Relaxed structures from a DFT study of Gd on C's site in C (Fd-3m)

They can include metastable forms and reference structures, such as a clean host or a free molecule. Learned potentials proposed many of the starting structures, and made any amorphous part.

A periodic cell (C279Gd, charge +2, atomic moments summing to 0.8 μB), relaxed in r2SCAN with forces of up to 0.26 eV/Å left:
280
Lattice="0 -7.1195 10.6792 -7.1195 -10.6792 0 10.6792 0 -7.1195" pbc="T T T"
C 9.284 -1.393 -6.712
Gd 3.868 -10.368 -6.564
C 4.891 -7.54 -5.788
C 6.674 -5.776 -5.786
C 8.45 -4.008 -5.787
C 8.432 -0.433 -5.8
C 2.825 -9.006 -5.494
C 5.784 -6.663 -4.893
C 7.562 -4.891 -4.893
C 5.78 -3.113 -4.894
C 9.342 -3.116 -4.894
C 7.559 -1.334 -4.896
C 2.17 -10.199 -4.841
C 3.992 -8.383 -4.842
C 3.123 -11.112 -3.985
C 1.28 -9.323 -3.953
C 4.887 -9.343 -3.988
C 6.671 -7.56 -4.007
C 4.892 -5.771 -4.001
C 6.673 -3.999 -4.006
C 4.891 -2.223 -4.005
C 8.455 -2.22 -4.009
C 6.668 -0.442 -4.004
C 3.1 -7.501 -3.949
C 2.222 -12.013 -3.112
C 0.42 -10.232 -3.091
C 4.005 -10.228 -3.101
C 2.209 -8.435 -3.084
C 5.784 -8.448 -3.112
C 0.439 -6.667 -3.11
C 7.561 -6.672 -3.118
C 4.002 -6.643 -3.089
C 2.223 -4.886 -3.108
C 5.784 -4.886 -3.115
C 4.004 -3.111 -3.114
C 7.564 -3.111 -3.117
C 5.783 -1.336 -3.115
C 3.114 -12.905 -2.221
C -2.222 -11.122 -2.227
C 1.329 -11.12 -2.219
C 4.896 -11.123 -2.216
C -0.459 -9.339 -2.211
C 3.107 -9.336 -2.214
C 1.323 -7.552 -2.208
C 4.887 -7.556 -2.222
C -0.449 -5.782 -2.224
C 3.111 -5.768 -2.21
C 6.67 -5.781 -2.23
C 1.333 -4.005 -2.226
C 4.893 -3.999 -2.223
C 8.452 -4.002 -2.23
C 3.113 -2.221 -2.224
C 6.676 -2.222 -2.227
C 2.22 -13.793 -1.337
C 0.443 -12.014 -1.333
C 4.002 -12.01 -1.336
C -1.338 -10.233 -1.329
C 2.219 -10.231 -1.33
C 5.781 -10.232 -1.333
C 7.555 -8.452 -1.344
C -3.104 -8.448 -1.337
C 0.437 -8.449 -1.325
C 3.998 -8.449 -1.332
C -1.335 -6.67 -1.333
C 2.221 -6.666 -1.326
C 5.776 -6.671 -1.342
C 0.445 -4.896 -1.335
C 4.004 -4.888 -1.33
C 7.561 -4.892 -1.343
C 2.228 -3.116 -1.335
C 5.788 -3.114 -1.337
C 4.01 -1.336 -1.336
C 3.113 -14.681 -0.452
C 4.892 -12.896 -0.453
C 6.655 -7.564 -0.462
C 8.447 -5.783 -0.458
C 1.333 -12.903 -0.445
C -3.986 -11.118 -0.442
C -0.445 -11.122 -0.443
C 3.11 -11.121 -0.445
C -2.221 -9.339 -0.443
C 1.33 -9.34 -0.441
C 4.885 -9.343 -0.448
C -0.449 -7.56 -0.44
C 3.109 -7.56 -0.442
C -3.975 -7.529 -0.444
C -2.221 -5.777 -0.445
C 1.332 -5.783 -0.44
C 4.891 -5.784 -0.445
C -0.448 -4.013 -0.45
C 3.119 -4.008 -0.44
C 6.675 -4.005 -0.448
C 1.329 -2.239 -0.44
C 4.903 -2.227 -0.445
C 0.444 -13.794 0.443
C 4.002 -13.776 0.427
C -1.329 -12.016 0.445
C 2.22 -12.01 0.443
C 5.779 -12.011 0.441
C -3.103 -10.233 0.448
C 0.443 -10.232 0.446
C 3.997 -10.232 0.443
C -1.334 -8.451 0.449
C 2.221 -8.451 0.446
C 5.771 -8.456 0.436
C -4.861 -8.414 0.429
C -3.1 -6.655 0.445
C 0.443 -6.672 0.449
C 4.001 -6.674 0.444
C 7.535 -6.673 0.413
C -1.334 -4.894 0.444
C 2.226 -4.898 0.448
C 5.787 -4.899 0.442
C 9.339 -4.892 0.435
C 0.448 -3.129 0.443
C 4.031 -3.138 0.445
C 2.29 -1.385 0.458
C 1.334 -14.684 1.332
C -0.442 -12.905 1.335
C 3.11 -12.897 1.329
C -2.212 -11.126 1.339
C 1.332 -11.12 1.334
C 4.885 -11.124 1.331
C 6.652 -9.353 1.321
C -3.987 -9.342 1.332
C -0.444 -9.341 1.337
C 3.109 -9.343 1.334
C -2.221 -7.558 1.336
C 1.332 -7.563 1.337
C 4.887 -7.566 1.33
C 8.393 -7.578 1.271
C -0.446 -5.784 1.337
C 3.115 -5.788 1.337
C 6.668 -5.788 1.328
C 10.236 -5.784 1.313
C 1.339 -4.016 1.34
C 4.907 -4.019 1.336
C -0.436 -2.243 1.323
C -3.946 -12.959 1.35
C -5.444 -11.413 1.634
C 4.02 -15.536 2.187
C -1.329 -13.8 2.223
C 2.219 -13.786 2.22
C -3.081 -12.027 2.239
C 0.443 -12.009 2.222
C 3.997 -12.011 2.221
C -1.33 -10.231 2.227
C 2.221 -10.231 2.224
C 5.771 -10.24 2.219
C 0.444 -8.453 2.226
C 4 -8.455 2.222
C 7.528 -8.469 2.204
C -3.111 -8.449 2.228
C -1.334 -6.672 2.227
C 2.223 -6.676 2.226
C 5.777 -6.677 2.219
C 9.287 -6.686 2.152
C 0.445 -4.899 2.228
C 4.01 -4.905 2.226
C 7.561 -4.894 2.219
C 2.242 -3.147 2.238
C -6.641 -12.067 2.28
C -4.827 -10.241 2.281
C 1.317 -16.47 3.116
C -0.449 -14.683 3.114
C 3.116 -14.663 3.112
C -2.209 -12.912 3.123
C 1.329 -12.894 3.113
C 4.888 -12.897 3.111
C -0.444 -11.121 3.116
C 3.11 -11.12 3.113
C 6.656 -11.136 3.11
C 8.395 -9.399 3.092
C -2.218 -9.341 3.119
C 1.333 -9.342 3.114
C 4.886 -9.346 3.111
C -0.445 -7.563 3.115
C 3.112 -7.566 3.114
C 6.659 -7.569 3.106
C -2.228 -5.784 3.113
C 1.335 -5.789 3.117
C 4.893 -5.79 3.114
C -0.445 -4.01 3.117
C 3.125 -4.023 3.124
C -5.764 -12.957 3.167
C -3.947 -11.135 3.171
C -1.34 -15.574 4.002
C 2.173 -15.508 4.012
C -3.11 -13.799 4.009
C 0.419 -13.768 4
C 3.999 -13.779 4.005
C -4.879 -12.024 4.036
C -1.333 -12.01 4.009
C 2.22 -12.006 4.003
C 5.775 -12.015 4.004
C 7.536 -10.258 4.002
C -3.091 -10.23 4.03
C 0.444 -10.231 4.003
C 4 -10.233 4.003
C -1.333 -8.452 4.004
C 2.223 -8.454 4.003
C 5.776 -8.457 4.001
C 0.444 -6.676 4.004
C 4.003 -6.678 4.003
C 7.545 -6.672 3.998
C -1.339 -4.896 4.003
C 2.226 -4.904 4.01
C 0.444 -3.137 4.027
C -0.457 -16.459 4.895
C -2.226 -14.686 4.896
C 1.278 -14.626 4.906
C -3.996 -12.912 4.909
C -0.457 -12.894 4.895
C 3.108 -12.888 4.897
C -2.216 -11.125 4.905
C 1.331 -11.12 4.893
C 4.889 -11.12 4.894
C -4.007 -9.343 4.897
C -0.446 -9.345 4.892
C 3.113 -9.344 4.892
C 6.665 -9.346 4.891
C -2.23 -7.563 4.888
C 1.334 -7.566 4.892
C 4.891 -7.566 4.892
C -0.447 -5.785 4.891
C 3.116 -5.79 4.895
C 1.337 -4.018 4.906
C -3.114 -15.576 5.781
C 0.413 -15.556 5.796
C -4.894 -13.797 5.788
C -1.344 -13.789 5.785
C 2.209 -13.758 5.798
C -3.113 -12.014 5.791
C 0.438 -12.01 5.78
C 4.001 -12.004 5.788
C -1.334 -10.238 5.782
C 2.225 -10.232 5.781
C 0.444 -8.456 5.778
C 4.003 -8.456 5.781
C -1.34 -6.674 5.775
C 2.225 -6.678 5.781
C 5.782 -6.674 5.781
C 0.443 -4.9 5.785
C -2.221 -16.463 6.668
C -4.003 -14.684 6.671
C -0.462 -14.672 6.683
C -2.23 -12.906 6.676
C 1.324 -12.885 6.682
C -4.01 -11.125 6.673
C -0.449 -11.134 6.663
C 3.111 -11.117 6.677
C -2.237 -9.352 6.656
C 1.334 -9.347 6.666
C -0.451 -7.567 6.659
C 3.117 -7.564 6.668
C 1.335 -5.786 6.667
C -3.101 -17.353 7.548
C 0.445 -10.259 7.538
C -1.353 -8.468 7.527
C 0.442 -6.676 7.55
C -4.892 -15.57 7.55
C -1.341 -15.57 7.568
C -3.118 -13.794 7.565
C -1.339 -12.02 7.559
C -3.123 -10.238 7.557
C 2.226 -8.456 7.558
C -3.975 -16.464 8.423
C -5.788 -14.651 8.419
C -4.009 -12.901 8.45
C -2.237 -11.139 8.443
C -0.461 -9.401 8.393
C 1.331 -7.561 8.434
C -2.225 -14.679 8.455
C -4.862 -17.335 9.31
C -4.895 -13.78 9.338
C -3.122 -12.018 9.341
C -1.35 -10.266 9.325
C 0.43 -8.509 9.275
C -0.754 -7.867 9.883
C -5.619 -16.291 10.069

A periodic cell (C127Gd, charge +2, net moment 1 μB), relaxed in HSE06:
128
Lattice="7.1195 -7.1195 0 7.1195 0 7.1195 0 -7.1195 7.1195" pbc="T T T"
C 3.142 -2.242 1.333
C 4.857 -3.95 1.357
C 1.551 -0.62 1.5
C 6.444 -5.411 1.698
C 7.59 -8.473 2.245
C 3.987 -4.877 2.237
C 2.229 -3.116 2.224
C 5.752 -6.622 2.299
C 6.693 -7.543 3.131
C 8.467 -5.771 3.137
C 3.11 -3.997 3.118
C 1.345 -2.239 3.134
C 4.891 -2.213 3.11
C 3.139 -0.439 3.135
C 4.858 -5.756 3.162
C 6.669 -3.943 3.171
C 7.569 -10.229 4.004
C 5.795 -8.447 4.006
C 9.348 -8.448 4.011
C 4.007 -6.671 4.011
C 7.576 -6.661 4.019
C 2.229 -4.891 3.999
C 5.78 -4.876 4.034
C 4.002 -3.109 4.005
C 6.671 -2.274 4.84
C 6.688 -9.336 4.897
C 4.908 -7.558 4.896
C 8.464 -7.557 4.901
C 3.141 -5.782 4.873
C 6.682 -5.776 4.905
C 10.249 -5.782 4.899
C 1.344 -3.98 4.875
C 4.891 -4.004 4.901
C 8.47 -4.005 4.898
C 3.111 -2.222 4.893
C 4.861 -0.461 4.851
C 7.591 -11.987 5.763
C 5.795 -10.226 5.787
C 9.348 -10.222 5.785
C 4.02 -8.451 5.782
C 11.109 -8.46 5.774
C 7.572 -8.445 5.788
C 2.266 -6.671 5.756
C 5.793 -6.669 5.788
C 9.352 -6.668 5.787
C 4.012 -4.891 5.787
C 7.575 -4.893 5.787
C 5.781 -3.137 5.773
C 6.463 -0.797 6.321
C 1.546 -5.613 6.507
C 6.693 -11.101 6.69
C 4.908 -9.337 6.675
C 8.464 -9.332 6.676
C 3.139 -7.561 6.673
C 6.684 -7.557 6.676
C 10.236 -7.562 6.672
C 4.905 -5.781 6.675
C 8.464 -5.781 6.676
C 12.017 -5.794 6.691
C 3.141 -3.977 6.676
C 6.682 -4.011 6.671
C 10.25 -4.006 6.677
C 4.86 -2.265 6.654
C 8.471 -2.248 6.665
C 12.876 -8.522 7.519
Gd 7.238 -13.784 7.576
C 9.385 -11.981 7.562
C 5.751 -11.932 7.611
C 4.007 -10.223 7.562
C 7.576 -10.214 7.572
C 11.127 -10.235 7.565
C 2.269 -8.482 7.561
C 5.793 -8.445 7.564
C 9.352 -8.447 7.565
C 4.018 -6.67 7.563
C 7.573 -6.67 7.564
C 11.121 -6.669 7.565
C 5.793 -4.894 7.564
C 9.352 -4.892 7.563
C 7.577 -3.125 7.556
C 12.016 -7.544 8.439
C 6.694 -2.239 8.438
C 8.469 -11.094 8.462
C 6.682 -9.328 8.457
C 10.249 -9.334 8.451
C 4.906 -7.558 8.453
C 8.465 -7.558 8.453
C 3.137 -5.78 8.452
C 6.684 -5.782 8.452
C 10.236 -5.777 8.457
C 4.907 -4.003 8.452
C 8.464 -4.007 8.452
C 11.138 -12.009 9.345
C 9.364 -10.219 9.347
C 12.914 -10.233 9.341
C 4.013 -8.447 9.342
C 7.575 -8.446 9.341
C 11.142 -8.448 9.342
C 5.793 -6.67 9.34
C 9.352 -6.671 9.342
C 7.572 -4.894 9.341
C 9.382 -13.79 9.367
C 7.586 -11.92 9.431
C 5.78 -10.199 9.357
C 10.252 -11.118 10.235
C 8.47 -9.335 10.229
C 12.034 -9.337 10.231
C 6.683 -7.562 10.223
C 10.25 -7.557 10.228
C 4.907 -5.781 10.231
C 8.465 -5.781 10.227
C 6.688 -4.003 10.231
C 11.127 -13.787 11.118
C 9.364 -12.007 11.132
C 12.915 -12.012 11.121
C 7.584 -10.228 11.124
C 11.141 -10.23 11.123
C 5.781 -8.461 11.097
C 9.365 -8.453 11.113
C 7.577 -6.678 11.11
C 12.034 -11.122 12.017
C 10.253 -9.342 12.012
C 8.471 -7.569 11.988
C 6.695 -5.795 11.997
C 12.879 -13.835 12.834
C 7.592 -8.537 12.817
C 11.142 -12.012 12.905
C 9.365 -10.242 12.899

A periodic cell (C127Gd, net moment 1 μB), relaxed in HSE06 with forces of up to 0.20 eV/Å left:
128
Lattice="7.1195 -7.1195 0 7.1195 0 7.1195 0 -7.1195 7.1195" pbc="T T T"
C 4.854 -3.959 1.34
C 3.141 -2.247 1.322
C 1.555 -0.607 1.49
C 6.412 -5.445 1.67
C 7.604 -8.476 2.242
C 3.984 -4.885 2.233
C 2.226 -3.119 2.221
C 5.735 -6.63 2.292
C 6.688 -7.55 3.12
C 8.462 -5.781 3.124
C 3.106 -4.003 3.115
C 1.332 -2.242 3.129
C 4.891 -2.219 3.107
C 3.139 -0.434 3.133
C 4.855 -5.778 3.158
C 6.68 -3.958 3.16
C 7.57 -10.235 4.002
C 5.793 -8.451 4.002
C 9.345 -8.453 4.006
C 4.002 -6.673 4.009
C 7.57 -6.668 4.01
C 2.226 -4.896 3.999
C 5.778 -4.885 4.025
C 4 -3.115 4.002
C 6.68 -2.273 4.845
C 4.854 -0.453 4.847
C 6.683 -9.344 4.893
C 4.903 -7.564 4.892
C 8.459 -7.563 4.895
C 3.14 -5.796 4.872
C 6.678 -5.782 4.9
C 10.241 -5.786 4.894
C 1.333 -3.988 4.875
C 4.892 -4.011 4.898
C 8.463 -4.007 4.894
C 3.106 -2.227 4.89
C 7.605 -11.993 5.762
C 5.792 -10.235 5.786
C 9.346 -10.23 5.783
C 4.016 -8.455 5.782
C 7.568 -8.453 5.784
C 11.103 -8.465 5.772
C 2.271 -6.66 5.754
C 5.79 -6.675 5.785
C 9.345 -6.674 5.783
C 4.011 -4.896 5.784
C 7.569 -4.897 5.784
C 5.778 -3.138 5.772
C 6.411 -0.786 6.335
C 1.557 -5.622 6.514
C 6.688 -11.116 6.687
C 4.903 -9.345 6.673
C 8.459 -9.341 6.673
C 3.134 -7.567 6.671
C 6.68 -7.564 6.673
C 10.23 -7.567 6.67
C 4.903 -5.786 6.673
C 8.459 -5.785 6.673
C 12.009 -5.796 6.684
C 3.141 -3.983 6.683
C 6.678 -4.013 6.669
C 10.241 -4.007 6.674
C 4.854 -2.271 6.665
C 8.463 -2.238 6.669
C 9.392 -11.983 7.548
C 12.854 -8.525 7.518
Gd 7.272 -13.792 7.56
C 5.735 -11.944 7.607
C 4.002 -10.229 7.564
C 7.57 -10.227 7.569
C 11.122 -10.241 7.56
C 2.271 -8.485 7.576
C 5.79 -8.452 7.562
C 9.345 -8.454 7.563
C 4.014 -6.675 7.562
C 7.568 -6.675 7.562
C 11.115 -6.675 7.562
C 5.79 -4.898 7.562
C 9.345 -4.896 7.562
C 7.57 -3.123 7.556
C 12.01 -7.554 8.441
C 6.687 -2.234 8.438
C 8.463 -11.112 8.456
C 6.678 -9.337 8.455
C 10.241 -9.343 8.451
C 4.903 -7.564 8.451
C 8.459 -7.564 8.452
C 3.134 -5.782 8.454
C 6.68 -5.785 8.452
C 10.23 -5.782 8.455
C 4.903 -4.005 8.451
C 8.459 -4.008 8.451
C 11.136 -12.014 9.343
C 9.353 -10.229 9.344
C 12.912 -10.234 9.339
C 4.01 -8.453 9.34
C 7.569 -8.453 9.341
C 11.131 -8.453 9.34
C 5.79 -6.675 9.34
C 9.345 -6.676 9.341
C 7.568 -4.897 9.34
C 9.389 -13.809 9.37
C 7.562 -11.941 9.415
C 5.778 -10.211 9.352
C 10.245 -11.124 10.233
C 8.463 -9.343 10.231
C 12.026 -9.342 10.229
C 6.678 -7.568 10.225
C 10.241 -7.563 10.23
C 4.903 -5.786 10.232
C 8.459 -5.786 10.229
C 6.683 -4.006 10.232
C 11.121 -13.796 11.115
C 9.353 -12.013 11.126
C 12.912 -12.018 11.123
C 7.571 -10.235 11.122
C 11.134 -10.235 11.122
C 5.778 -8.465 11.099
C 9.353 -8.456 11.118
C 7.57 -6.682 11.115
C 12.026 -11.128 12.015
C 10.245 -9.345 12.012
C 8.462 -7.568 12.001
C 6.688 -5.8 12.004
C 12.854 -13.84 12.832
C 7.562 -8.529 12.829
C 11.131 -12.016 12.904
C 9.353 -10.24 12.9

A periodic cell (C127Gd, charge -1), relaxed in HSE06 with forces of up to 0.14 eV/Å left:
128
Lattice="7.1195 -7.1195 0 7.1195 0 7.1195 0 -7.1195 7.1195" pbc="T T T"
C 4.86 -3.968 1.327
C 3.147 -2.254 1.323
C 6.411 -5.504 1.615
C 1.588 -0.671 1.556
C 3.989 -4.889 2.229
C 2.228 -3.124 2.224
C 7.604 -8.492 2.26
C 5.734 -6.635 2.277
C 6.683 -7.555 3.119
C 8.453 -5.788 3.118
C 3.111 -4.006 3.111
C 6.683 -3.968 3.15
C 1.329 -2.251 3.139
C 4.896 -2.222 3.109
C 3.146 -0.436 3.141
C 4.859 -5.791 3.15
C 7.568 -10.234 4.002
C 5.789 -8.452 4.002
C 9.347 -8.456 4.011
C 4.003 -6.672 4.004
C 7.566 -6.673 4.008
C 2.228 -4.893 3.993
C 5.779 -4.89 4.018
C 4.003 -3.115 4.003
C 6.678 -9.345 4.892
C 4.899 -7.564 4.892
C 8.457 -7.564 4.896
C 3.148 -5.795 4.863
C 6.676 -5.783 4.897
C 10.236 -5.786 4.893
C 1.33 -3.978 4.865
C 4.897 -4.009 4.896
C 8.456 -4.006 4.893
C 6.683 -2.262 4.856
C 3.111 -2.224 4.893
C 4.859 -0.44 4.855
C 7.606 -11.976 5.744
C 2.274 -6.646 5.741
C 5.789 -10.235 5.785
C 9.348 -10.225 5.78
C 4.01 -8.454 5.783
C 7.565 -8.454 5.784
C 11.108 -8.461 5.776
C 5.787 -6.675 5.784
C 9.343 -6.675 5.784
C 4.016 -4.893 5.78
C 7.565 -4.896 5.784
C 5.779 -3.13 5.777
C 1.593 -5.556 6.445
C 6.411 -0.728 6.393
C 6.684 -11.118 6.682
C 4.899 -9.345 6.673
C 8.457 -9.341 6.672
C 3.128 -7.563 6.674
C 6.677 -7.565 6.672
C 10.23 -7.566 6.671
C 4.902 -5.785 6.672
C 8.456 -5.785 6.672
C 12.01 -5.794 6.681
C 3.148 -3.975 6.682
C 6.676 -4.01 6.671
C 10.237 -4.006 6.673
C 4.859 -2.263 6.678
C 8.453 -2.231 6.675
C 9.393 -11.972 7.534
C 12.853 -8.509 7.523
Gd 7.475 -13.79 7.557
C 5.734 -11.961 7.602
C 4.003 -10.233 7.566
C 7.566 -10.229 7.565
C 11.122 -10.236 7.559
C 2.272 -8.495 7.59
C 5.787 -8.453 7.562
C 9.343 -8.454 7.563
C 4.013 -6.675 7.562
C 7.565 -6.675 7.562
C 11.117 -6.675 7.563
C 5.787 -4.896 7.562
C 9.343 -4.896 7.562
C 7.565 -3.12 7.56
C 8.453 -11.119 8.45
C 12.01 -7.556 8.444
C 3.128 -5.786 8.45
C 6.683 -2.232 8.443
C 6.676 -9.34 8.454
C 10.236 -9.344 8.451
C 4.901 -7.565 8.452
C 8.456 -7.565 8.452
C 6.677 -5.785 8.452
C 10.23 -5.783 8.454
C 4.899 -4.005 8.451
C 8.457 -4.008 8.452
C 11.13 -12.015 9.341
C 5.779 -10.22 9.348
C 9.345 -10.233 9.342
C 12.908 -10.234 9.339
C 4.015 -8.457 9.344
C 7.565 -8.453 9.341
C 11.125 -8.453 9.34
C 5.787 -6.675 9.341
C 9.343 -6.675 9.341
C 7.565 -4.896 9.341
C 9.392 -13.823 9.382
C 7.536 -11.962 9.395
C 10.237 -11.125 10.231
C 8.456 -9.344 10.232
C 12.02 -9.342 10.23
C 6.676 -7.567 10.227
C 10.237 -7.564 10.232
C 4.899 -5.786 10.232
C 8.457 -5.785 10.229
C 6.678 -4.005 10.232
C 11.122 -13.797 11.12
C 9.344 -12.015 11.123
C 12.908 -12.018 11.123
C 7.561 -10.234 11.122
C 11.127 -10.235 11.122
C 5.779 -8.46 11.107
C 9.344 -8.454 11.121
C 7.566 -6.677 11.117
C 12.02 -11.127 12.015
C 10.237 -9.344 12.013
C 8.453 -7.562 12.007
C 6.684 -5.795 12.006
C 12.853 -13.835 12.848
C 7.536 -8.508 12.85
C 11.125 -12.017 12.904
C 9.345 -10.236 12.902

A periodic cell (C127Gd, charge +3, net moment 2 μB), relaxed in HSE06:
128
Lattice="7.1195 -7.1195 0 7.1195 0 7.1195 0 -7.1195 7.1195" pbc="T T T"
C 3.136 -2.248 1.338
C 4.852 -3.956 1.358
C 1.575 -0.646 1.532
C 6.454 -5.422 1.695
C 7.578 -8.477 2.245
C 3.982 -4.883 2.235
C 2.223 -3.123 2.223
C 5.752 -6.627 2.299
C 6.688 -7.548 3.135
C 8.46 -5.772 3.142
C 3.105 -4.002 3.115
C 1.341 -2.248 3.136
C 4.885 -2.219 3.106
C 3.136 -0.45 3.135
C 4.852 -5.759 3.161
C 6.66 -3.948 3.17
C 7.56 -10.235 4.003
C 5.788 -8.453 4.006
C 9.342 -8.455 4.01
C 4 -6.68 4.01
C 7.572 -6.666 4.02
C 2.223 -4.894 3.994
C 5.774 -4.882 4.033
C 3.997 -3.115 4.002
C 6.66 -2.283 4.835
C 4.853 -0.471 4.844
C 6.682 -9.341 4.896
C 4.902 -7.563 4.896
C 8.459 -7.563 4.901
C 3.136 -5.78 4.87
C 6.676 -5.781 4.905
C 10.245 -5.787 4.899
C 1.341 -3.982 4.869
C 4.885 -4.011 4.898
C 8.464 -4.009 4.896
C 3.105 -2.228 4.889
C 7.578 -11.992 5.76
C 5.788 -10.23 5.784
C 9.342 -10.227 5.782
C 4.014 -8.457 5.78
C 7.567 -8.45 5.787
C 11.102 -8.467 5.77
C 2.254 -6.687 5.76
C 5.788 -6.675 5.787
C 9.348 -6.673 5.786
C 4.008 -4.897 5.785
C 7.57 -4.898 5.786
C 5.774 -3.145 5.77
C 6.455 -0.808 6.31
C 1.575 -5.584 6.473
C 4.852 -2.274 6.647
C 6.688 -11.102 6.69
C 4.902 -9.341 6.675
C 8.46 -9.336 6.674
C 3.135 -7.565 6.672
C 6.68 -7.562 6.675
C 10.231 -7.568 6.669
C 4.901 -5.786 6.673
C 8.459 -5.787 6.674
C 12.013 -5.802 6.689
C 3.136 -3.982 6.667
C 6.676 -4.017 6.668
C 10.245 -4.012 6.675
C 8.461 -2.255 6.66
C 12.871 -8.532 7.515
Gd 7.213 -13.794 7.563
C 9.374 -11.991 7.574
C 5.751 -11.937 7.61
C 4 -10.227 7.558
C 7.572 -10.216 7.571
C 11.12 -10.242 7.566
C 2.255 -8.479 7.551
C 5.788 -8.45 7.562
C 9.348 -8.451 7.564
C 4.015 -6.675 7.562
C 7.568 -6.675 7.562
C 11.116 -6.675 7.562
C 5.788 -4.899 7.562
C 9.348 -4.898 7.56
C 7.572 -3.133 7.553
C 10.245 -9.338 8.45
C 12.013 -7.548 8.435
C 6.679 -5.787 8.45
C 4.902 -4.008 8.45
C 8.46 -4.014 8.45
C 6.688 -2.248 8.435
C 8.461 -11.095 8.464
C 6.676 -9.332 8.456
C 4.901 -7.564 8.451
C 8.459 -7.563 8.45
C 3.135 -5.784 8.452
C 10.231 -5.782 8.455
C 11.134 -12.012 9.345
C 9.36 -10.222 9.347
C 12.908 -10.239 9.34
C 4.008 -8.452 9.339
C 7.57 -8.451 9.339
C 11.139 -8.453 9.341
C 5.788 -6.675 9.337
C 9.348 -6.676 9.338
C 7.567 -4.899 9.338
C 9.373 -13.782 9.364
C 7.584 -11.922 9.434
C 5.774 -10.204 9.355
C 10.247 -11.122 10.234
C 8.464 -9.34 10.228
C 12.028 -9.342 10.23
C 6.676 -7.569 10.219
C 10.245 -7.562 10.225
C 4.902 -5.787 10.229
C 8.459 -5.787 10.223
C 6.682 -4.009 10.228
C 11.12 -13.789 11.114
C 9.36 -12.01 11.134
C 12.908 -12.016 11.118
C 7.579 -10.234 11.122
C 11.136 -10.235 11.122
C 5.774 -8.468 11.092
C 9.36 -8.459 11.11
C 7.572 -6.684 11.104
C 12.028 -11.127 12.014
C 10.247 -9.347 12.01
C 8.46 -7.577 11.983
C 6.689 -5.802 11.99
C 12.872 -13.842 12.825
C 7.584 -8.547 12.81
C 11.139 -12.016 12.903
C 9.36 -10.247 12.897

A periodic cell (C127Gd, charge +1, net moment 2 μB), relaxed in HSE06 with forces of up to 0.24 eV/Å left:
128
Lattice="7.1195 -7.1195 0 7.1195 0 7.1195 0 -7.1195 7.1195" pbc="T T T"
C 4.86 -3.958 1.348
C 3.145 -2.246 1.335
C 1.578 -0.643 1.537
C 6.43 -5.449 1.665
C 3.988 -4.881 2.238
C 2.23 -3.119 2.228
C 7.591 -8.478 2.255
C 5.743 -6.627 2.293
C 6.689 -7.544 3.131
C 8.459 -5.774 3.136
C 3.112 -4 3.12
C 1.343 -2.243 3.14
C 4.895 -2.216 3.114
C 3.144 -0.437 3.142
C 4.86 -5.77 3.161
C 6.681 -3.951 3.167
C 7.568 -10.231 4.009
C 9.349 -8.45 4.017
C 5.793 -8.448 4.009
C 4.005 -6.67 4.014
C 7.572 -6.664 4.02
C 2.229 -4.891 4.001
C 5.781 -4.88 4.031
C 4.004 -3.111 4.008
C 6.681 -2.27 4.848
C 6.685 -9.338 4.9
C 4.905 -7.559 4.899
C 8.461 -7.559 4.904
C 3.142 -5.785 4.875
C 6.679 -5.777 4.907
C 10.244 -5.782 4.902
C 1.342 -3.981 4.878
C 4.894 -4.006 4.903
C 8.464 -4.003 4.9
C 3.112 -2.223 4.897
C 4.861 -0.451 4.856
C 7.591 -11.985 5.764
C 5.793 -10.229 5.79
C 9.348 -10.223 5.789
C 4.017 -8.452 5.786
C 11.108 -8.46 5.779
C 7.569 -8.447 5.791
C 2.267 -6.663 5.756
C 5.791 -6.67 5.791
C 9.349 -6.669 5.79
C 4.013 -4.891 5.788
C 7.571 -4.893 5.79
C 5.781 -3.134 5.778
C 6.429 -0.771 6.349
C 1.562 -5.593 6.494
C 6.689 -11.107 6.693
C 4.905 -9.339 6.679
C 8.461 -9.334 6.679
C 3.136 -7.559 6.678
C 6.682 -7.559 6.679
C 10.234 -7.563 6.676
C 4.904 -5.781 6.678
C 8.461 -5.781 6.679
C 12.017 -5.793 6.692
C 3.143 -3.977 6.683
C 6.679 -4.01 6.674
C 10.245 -4.005 6.679
C 4.859 -2.264 6.669
C 8.46 -2.24 6.671
C 12.861 -8.516 7.525
Gd 7.34 -13.799 7.582
C 9.388 -11.975 7.561
C 5.744 -11.945 7.608
C 4.005 -10.225 7.568
C 7.572 -10.218 7.574
C 11.124 -10.236 7.567
C 2.27 -8.485 7.572
C 5.792 -8.447 7.568
C 9.348 -8.448 7.569
C 4.017 -6.67 7.568
C 7.57 -6.67 7.568
C 11.119 -6.671 7.568
C 5.791 -4.894 7.568
C 9.349 -4.893 7.567
C 7.572 -3.123 7.561
C 12.015 -7.547 8.445
C 6.689 -2.234 8.442
C 8.461 -11.101 8.464
C 6.68 -9.331 8.461
C 10.244 -9.336 8.456
C 4.905 -7.56 8.457
C 8.461 -7.559 8.457
C 3.136 -5.78 8.456
C 6.682 -5.782 8.457
C 10.234 -5.778 8.46
C 4.904 -4.002 8.456
C 8.461 -4.007 8.457
C 11.136 -12.008 9.349
C 12.912 -10.231 9.345
C 4.015 -8.45 9.348
C 7.572 -8.448 9.346
C 11.136 -8.448 9.345
C 5.792 -6.671 9.345
C 9.349 -6.671 9.346
C 7.569 -4.894 9.345
C 9.387 -13.794 9.38
C 7.563 -11.932 9.424
C 5.781 -10.207 9.358
C 9.357 -10.222 9.35
C 10.246 -11.119 10.239
C 8.464 -9.338 10.236
C 12.028 -9.337 10.235
C 6.68 -7.564 10.229
C 10.245 -7.559 10.234
C 4.905 -5.782 10.236
C 8.461 -5.782 10.232
C 6.684 -4.003 10.236
C 11.124 -13.79 11.122
C 9.357 -12.008 11.135
C 12.912 -12.013 11.127
C 7.574 -10.23 11.127
C 11.136 -10.23 11.128
C 5.782 -8.461 11.105
C 9.356 -8.452 11.12
C 7.572 -6.677 11.117
C 12.028 -11.123 12.02
C 10.246 -9.341 12.017
C 8.461 -7.566 12
C 6.69 -5.795 12.006
C 12.865 -13.831 12.844
C 7.563 -8.528 12.83
C 11.137 -12.013 12.91
C 9.357 -10.238 12.905
